DFT results

We ran r²SCAN on rhombohedral bismuth selenide and found that its shear modulus (isotropic average) is 14.7 GPa, its Young's modulus of a randomly oriented polycrystal is 36.3 GPa, its isotropic Poisson ratio ν is 0.237, its elastic modulus C11 is 76.8 GPa, its elastic modulus C12 is 21.4 GPa and its elastic modulus C13 is 10.4 GPa. Measurements on Bi2Se3 (R-3m) find a Young's modulus of 110.2 GPa (Se-deficient, Bi-rich, c-axis-oriented film on InP(111), nanoindentation).
When ScAlO3 perovskite (Pnma) is calculated with r2SCAN+D3, the shear modulus (isotropic average) is 135 GPa, the Young's modulus of a randomly oriented polycrystal is 341 GPa, the isotropic Poisson ratio ν is 0.257, the elastic modulus C11 is 468 GPa, the elastic modulus C12 is 162 GPa and the elastic modulus C13 is 144 GPa. In experiments on it, the shear modulus is 140 GPa (perovskite, isotropic aggregate value).
We ran revTPSS on hauerite (manganese disulfide) and found that its shear modulus (isotropic average) is 38.3 GPa, its Young's modulus of a randomly oriented polycrystal is 93.7 GPa, its isotropic Poisson ratio ν is 0.225, its elastic modulus C11 is 116 GPa, its elastic modulus C12 is 27.2 GPa and its elastic modulus C13 is 27.2 GPa.
We ran GGA-PBEsol on CuSiO₃·H₂O (R3̄) and found that its shear modulus (isotropic average) is 40.9 GPa, its Young's modulus of a randomly oriented polycrystal is 107 GPa, its isotropic Poisson ratio ν is 0.309, its elastic modulus C11 is 151 GPa, its elastic modulus C12 is 69.8 GPa and its elastic modulus C13 is 58.0 GPa.
When manganese tungstate (MnWO₄) (P2/c) is calculated with r2SCAN0, the shear modulus (isotropic average) is 55.6 GPa, the Young's modulus of a randomly oriented polycrystal is 148 GPa, the isotropic Poisson ratio ν is 0.333, the elastic modulus C11 is 223 GPa, the elastic modulus C12 is 103 GPa and the elastic modulus C13 is 118 GPa.
We ran r2SCAN+D4 on face-centered cubic lead and found that its shear modulus (isotropic average) is 11.4 GPa, its Young's modulus of a randomly oriented polycrystal is 31.5 GPa, its isotropic Poisson ratio ν is 0.387, its elastic modulus C11 is 53.6 GPa, its elastic modulus C12 is 42.6 GPa and its elastic modulus C13 is 42.6 GPa. In the lab, it shows a shear modulus of 5.4 GPa (approximate), a Young's modulus of 16 GPa (thin rod), a Poisson's ratio of 0.43 (isotropic), a C11 of 48.3 GPa (single crystal, 293 K, adiabatic, vibrating rod resonance) and a C12 of 42.3 GPa (fcc, 298 K).
When NaCrSi₂O₆ (C2/c) is calculated with r2SCAN0, the shear modulus (isotropic average) is 85.9 GPa, the Young's modulus of a randomly oriented polycrystal is 214 GPa, the isotropic Poisson ratio ν is 0.247, the elastic modulus C11 is 244 GPa, the elastic modulus C12 is 98.7 GPa and the elastic modulus C13 is 63.1 GPa.
We ran r2SCAN0 on scheelite-type barium tungstate and found that its shear modulus (isotropic average) is 27.6 GPa, its Young's modulus of a randomly oriented polycrystal is 72.6 GPa, its isotropic Poisson ratio ν is 0.315, its elastic modulus C11 is 103 GPa, its elastic modulus C12 is 59.3 GPa and its elastic modulus C13 is 45.0 GPa.
We ran r2SCAN+D4 on Cr3C2 (Pnma) and found that its shear modulus (isotropic average) is 170 GPa, its Young's modulus of a randomly oriented polycrystal is 413 GPa, its isotropic Poisson ratio ν is 0.215, its elastic modulus C11 is 357 GPa, its elastic modulus C12 is 148 GPa and its elastic modulus C13 is 152 GPa. Measurements on it find a shear modulus of 182 GPa (polycrystal, ultrasonic interferometry), a Young's modulus of 400 GPa and a Poisson's ratio of 0.28.
We ran vdW-DF-cx on magnesium silicide (Mg₂Si) (Fm3̄m) and found that its shear modulus (isotropic average) is 46.1 GPa, its Young's modulus of a randomly oriented polycrystal is 108 GPa, its isotropic Poisson ratio ν is 0.169, its elastic modulus C11 is 117 GPa, its elastic modulus C12 is 22.9 GPa and its elastic modulus C13 is 22.9 GPa. When it is measured, the shear modulus is 47.6 GPa (Voigt average from measured stiffnesses), the Young's modulus is 117.7 GPa, the Poisson's ratio is 0.18, the C11 is 121 GPa (single crystal, 298 K, adiabatic) and the C12 is 22 GPa (single crystal, 298 K, adiabatic).
When magnesium aluminate spinel (Fd3̄m) is calculated with r2SCAN0, the shear modulus (isotropic average) is 113 GPa, the Young's modulus of a randomly oriented polycrystal is 287 GPa, the isotropic Poisson ratio ν is 0.276, the elastic modulus C11 is 301 GPa, the elastic modulus C12 is 170 GPa and the elastic modulus C13 is 170 GPa. Experimentally, MgAl2O4 (Fd-3m) has a shear modulus of 108 GPa (spinel, single crystal, 298 K, Hill average from single-crystal elastic constants), a Young's modulus of 260 GPa (ceramic), a Poisson's ratio of 0.26 (spinel, polycrystal), a C11 of 282.9 GPa (spinel, 293 K) and a C12 of 155.4 GPa (spinel, 293 K).
When hafnium tin carbide MAX phase (P6₃/mmc) is calculated with LAK, the shear modulus (isotropic average) is 93.6 GPa, the Young's modulus of a randomly oriented polycrystal is 231 GPa, the isotropic Poisson ratio ν is 0.232, the elastic modulus C11 is 254 GPa, the elastic modulus C12 is 65.1 GPa and the elastic modulus C13 is 98.8 GPa. In experiments on it, the Young's modulus is 237 GPa (211 MAX phase).
We ran r²SCAN on FeV₂O₄ (Fd3̄m) and found that its shear modulus (isotropic average) is 67.9 GPa, its Young's modulus of a randomly oriented polycrystal is 183 GPa, its isotropic Poisson ratio ν is 0.348, its elastic modulus C11 is 285 GPa, its elastic modulus C12 is 159 GPa and its elastic modulus C13 is 159 GPa.
We ran LDA on dolomite calcium magnesium carbonate (R3̄) and found that its shear modulus (isotropic average) is 48.9 GPa, its Young's modulus of a randomly oriented polycrystal is 128 GPa, its isotropic Poisson ratio ν is 0.303, its elastic modulus C11 is 226 GPa, its elastic modulus C12 is 81.2 GPa and its elastic modulus C13 is 71.9 GPa. Measurements on it find a shear modulus of 45 GPa (dolomite, isotropic polycrystal average), a Young's modulus of 116.6 GPa (dolomite), a Poisson's ratio of 0.3 (dolomite, isotropic polycrystalline average), a C11 of 205 GPa (dolomite, 298 K), a C12 of 71 GPa (dolomite, 298 K) and a C13 of 57.4 GPa (dolomite).
We ran vdW-DF-cx on CeRu₂Si₂ (I4/mmm) and found that its shear modulus (isotropic average) is 77.9 GPa, its Young's modulus of a randomly oriented polycrystal is 201 GPa, its isotropic Poisson ratio ν is 0.291, its elastic modulus C11 is 256 GPa, its elastic modulus C12 is 155 GPa and its elastic modulus C13 is 97.6 GPa. In the lab, it shows a C11 of 214.5 GPa (tetragonal ThCr2Si2-type, 300 K, elastic constants reported in earlier work), a C12 of 67 GPa (tetragonal ThCr2Si2-type, 300 K, elastic constants reported in earlier work) and a C13 of 80.6 GPa (tetragonal ThCr2Si2-type, 300 K, elastic constants reported in earlier work).
When hP12-tungsten diboride is calculated with BLYP, the shear modulus (isotropic average) is 191 GPa, the Young's modulus of a randomly oriented polycrystal is 472 GPa, the isotropic Poisson ratio ν is 0.233, the elastic modulus C11 is 540 GPa, the elastic modulus C12 is 134 GPa and the elastic modulus C13 is 184 GPa.
We ran vdW-DF-cx on tellurobismuthite (bismuth telluride) and found that its shear modulus (isotropic average) is 20.2 GPa, its Young's modulus of a randomly oriented polycrystal is 50.1 GPa, its isotropic Poisson ratio ν is 0.236, its elastic modulus C11 is 69.3 GPa, its elastic modulus C12 is 17.3 GPa and its elastic modulus C13 is 21.4 GPa. In experiments on it, the shear modulus is 18 GPa (polycrystal, 300 K, resonant ultrasound), the Young's modulus is 32.4 GPa (single crystal, bulk, nanoindentation), the C11 is 68.47 GPa (single crystal, 300 K, sound velocity), the C12 is 21.77 GPa (single crystal, 300 K) and the C13 is 27.04 GPa (single crystal, 300 K, sound velocity).
When Bi₂Ga₄O₉ (Pbam) is calculated with r2SCAN+D4, the shear modulus (isotropic average) is 58.4 GPa, the Young's modulus of a randomly oriented polycrystal is 148 GPa, the isotropic Poisson ratio ν is 0.270, the elastic modulus C11 is 146 GPa, the elastic modulus C12 is 81.0 GPa and the elastic modulus C13 is 63.5 GPa.
We ran vdW-DF2 on rhenium tetraboride (ReB₄) (P6₃/mmc) and found that its shear modulus (isotropic average) is 191 GPa, its Young's modulus of a randomly oriented polycrystal is 466 GPa, its isotropic Poisson ratio ν is 0.220, its elastic modulus C11 is 520 GPa, its elastic modulus C12 is 98.3 GPa and its elastic modulus C13 is 109 GPa.
When Sr(NO3)2 (Pa-3) is calculated with BEEF-vdW, the shear modulus (isotropic average) is 9.68 GPa, the Young's modulus of a randomly oriented polycrystal is 26.0 GPa, the isotropic Poisson ratio ν is 0.343, the elastic modulus C11 is 35.8 GPa, the elastic modulus C12 is 23.6 GPa and the elastic modulus C13 is 23.6 GPa. As measured, it has a shear modulus of 11.5 GPa (293 K, Hill average of single-crystal elastic constants), a Young's modulus of 36 GPa (298 K, Hill average of single-crystal elastic constants), a Poisson's ratio of 0.302 (298 K, Hill average of single-crystal elastic constants), a C11 of 42.55 GPa (cubic, single crystal, 293 K) and a C12 of 29.21 GPa (cubic, single crystal, 293 K).
We ran PBE+D3 on rock-salt PbSe (Fm-3m) and found that its shear modulus (isotropic average) is 29.6 GPa, its Young's modulus of a randomly oriented polycrystal is 74.5 GPa, its isotropic Poisson ratio ν is 0.260, its elastic modulus C11 is 136 GPa, its elastic modulus C12 is 9.8 GPa and its elastic modulus C13 is 9.8 GPa. When PbSe (Fm-3m) is measured, the shear modulus is 25.9 GPa (clausthalite), the Young's modulus is 64.3 GPa (polycrystal, PECS sintered, resonant ultrasound spectroscopy), the Poisson's ratio is 0.29 (300 K, ultrasonic pulse-echo), the C11 is 123.7 GPa (300 K) and the C12 is 19.7 GPa (rock salt, 77.4 K).
We ran GGA-PBE on EuO (Fm-3m) and found that its shear modulus (isotropic average) is 62.8 GPa, its Young's modulus of a randomly oriented polycrystal is 155 GPa, its isotropic Poisson ratio ν is 0.233, its elastic modulus C11 is 196 GPa, its elastic modulus C12 is 46.6 GPa and its elastic modulus C13 is 46.6 GPa. As measured, it has a C11 of 192 GPa (single crystal, 78 K, ultrasonic velocities) and a C12 of 42 GPa (ultrasonic velocity).
We ran BEEF-vdW on zinc-blende cadmium sulfide (F4̄3m) and found that its shear modulus (isotropic average) is 16.2 GPa, its Young's modulus of a randomly oriented polycrystal is 43.9 GPa, its isotropic Poisson ratio ν is 0.354, its elastic modulus C11 is 62.2 GPa, its elastic modulus C12 is 43.9 GPa and its elastic modulus C13 is 43.9 GPa. When CdS (P63mc) is measured, the shear modulus is 15 GPa and the Poisson's ratio is 0.364 (isotropic average of measured elastic constants). When CdS (hexagonal, P63mc) is measured, the Young's modulus is 42 GPa (polycrystal, 293 K).
We ran r2SCAN+D3 on orthorhombic beryllium silicon nitride and found that its shear modulus (isotropic average) is 191 GPa, its Young's modulus of a randomly oriented polycrystal is 452 GPa, its isotropic Poisson ratio ν is 0.187, its elastic modulus C11 is 536 GPa, its elastic modulus C12 is 129 GPa and its elastic modulus C13 is 81.0 GPa.